Crystal, Symmetry, System, Functional, Volume [Å³ per atom], experiment
Ni4Cu5, No. 139, -, EAM (force field), 11.4, -
In5Ga3As5Sb3, No. 160, -2.4% equibiaxial strain in (0001), DFT (PBEsol), 27.6, -
Zr6CSb, No. 148, -, DFT (r2SCAN), 21.0, -
LaLuCu2O6, No. 155, -, DFT (r2SCAN), 11.0, -
In3S4, Fd-3m, -1% biaxial strain in the (001) plane, SevenNet-0 (machine-learned potential), 25.2, unstrained In3S4 (Fd-3m): volume 22.02 Å³/atom (diffraction)
Y3Cu3SeS5, No. 157, -, DFT (PBEsol), 20.0, -
SiO2, P6222, -0.8% uniaxial strain along [0001], DFT-LDA, 13.6, unstrained SiO2 (P6222): volume 13.23 Å³/atom (diffraction)
TaCo2In, No. 123, -, PET-OMat-S (machine-learned potential), 15.0, -
UNi4In, F-43m, -, PET-OMat-S (machine-learned potential), 14.4, -
NbWMo, No. 156, external pressure of 16 GPa, DFT (PBEsol), 15.2, -
Ta2IrCo3Ni2, Cmmm, -, hybrid DFT (HSE06), 12.6, -
Hf3In5, No. 47, -, DFT (PBEsol), 21.2, -
B2 FeSi, -, -, DFT (r2SCAN), 10.1, -
LaYO3, No. 74, -2% equibiaxial strain in (100), hybrid DFT (HSE06), 15.0, -
Hf3Sn, No. 223, -, PET-MAD-S 1.6 (machine-learned potential), 21.6, -
MnCo5Ga2, No. 139, +1% equibiaxial strain in (110), DFT (PBEsol), 11.4, -
KHF2, No. 166, -, hybrid DFT (HSE06), 17.4, KHF2 (I4/mcm): volume 13.68 Å³/atom (diffraction)
HfW2Se4Te2, No. 156, -, r2SCAN+rVV10, 23.4, -
Zr5SSe9, No. 156, -1% equibiaxial strain in (0001), r2SCAN+D3(BJ), 24.9, -
Zr3W2, No. 139, -0.8% [001] uniaxial strain, hybrid DFT (HSE06), 19.9, -
Y4Au4SiGe3, Cm, -2.4% biaxial strain in the (010) plane, DFT (PBEsol), 19.6, -
Zr2CoSi3, No. 194, -, vdW-DF3-opt1, 14.4, -
NiSbO4, I41md, -, MACE-MPA-0 (machine-learned potential), 11.1, -
Ga5N3As2, No. 5, -, SevenNet-0 (machine-learned potential), 16.3, -